crystal, symmetry, case, functional, result, observed
Ga2CS, P3m1, +2.4% biaxial strain parallel to (10-10), HSE06@PBE, computed smallest direct gap 1.797 eV, -
TaVS5, Pmm2, -, LDA, average DOS within approximately ±0.4 eV of the Fermi level 0.646 states/eV per atom; spin polarization near EF 7.18 %; largest on-site spin moment 0.379 μB, -
wurtzite zinc telluride, -, -, HSE06@PBE, computed E_gap 1.94 eV, "ZnTe (P63mc): band gap 2.3 eV (nanostructure, micro-photoluminescence of single nanowires at room temperature)"
LiZnN, F-43m, -, LDA, lattice constant a 4.795 Å; ρ 5.200 g/cm³; average nearest-neighbour interatomic distance 2.076 Å, "a = 4.88 Å (antifluorite type), density 4.61 g/cm³ (antifluorite type)"